We ran r2SCAN on orthorhombic LiEu2YS4 in #62 and found that its density is 4.63 g/cm³, its energy above competing phases is 37 meV/atom, its cohesive energy is 4.99 eV/atom and its states at Fermi level is 0.17 per eV per atom. We ran r2SCAN+U+rVV10 on LiVF6 in P-31c and found that its formation energy is -2.88 eV/atom. We ran r2SCAN on triclinic Ga7NbO12 in #2 and found that its bulk modulus is 176 GPa. When cubic LiCaSb in #216 is calculated with r2SCAN+rVV10, the density is 3.82 g/cm³, the energy above competing phases is 176 meV/atom and the cohesive energy is 3.15 eV/atom. We ran r2SCAN on trigonal TiNbMo in #156 and found that its density is 7.85 g/cm³, its energy above competing phases is 18 meV/atom, its cohesive energy is 5.66 eV/atom and its states at Fermi level is 1.11 per eV per atom. When orthorhombic PrCo2Ga in #51 is calculated with r2SCAN, the volume is 18.0 Å³/atom. In experiments on PrCo2Ga (Pmma), the volume is 17.41 Å³/atom (diffraction). When Be2SiS2Cl4 in Ibam is calculated with r2SCAN, the magnetic moment is 0.00 μB/atom. We ran r2SCAN on monoclinic Tl4In2Cr3Hf3Se16 in #3 and found that its volume is 28.0 Å³/atom. When tetragonal MgAg3 in #139 is calculated with r2SCAN, the volume is 17.4 Å³/atom. Experimentally, MgAg3 (Pm-3m) has a volume of 17.34 Å³/atom (diffraction). We ran r2SCAN on rhombohedral GaAl2GeSiAs3 (11-20) in #160 (remark: on (11−20), N next to Si, H to Ge) and found that its energy of NH3's fragments side by side in r2SCAN is -1.94 eV. When MgVO2 in Fd-3m is calculated with HSE06, the formation energy is -2.64 eV/atom. We ran r2SCAN on orthorhombic Ru7Nb3O20 in #59 and found that its shear modulus is 95 GPa and its Young's modulus is 251 GPa. When rhombohedral Bi2AuTe4 in #166 is calculated with r2SCAN+rVV10, the density is 8.67 g/cm³, the cohesive energy is 2.83 eV/atom and the states at Fermi level is 0.798 per eV per atom. We ran r2SCAN on LaZr2N3 in P63/mmc and found that its formation energy is -1.81 eV/atom. We ran r2SCAN+rVV10 on tetragonal Li10PbHg5Sn4Te20 in #82 and found that its shear modulus is 11 GPa and its Young's modulus is 28 GPa. We ran r2SCAN on cubic Y4GaSe3 in #221 and found that its bulk modulus is 77 GPa.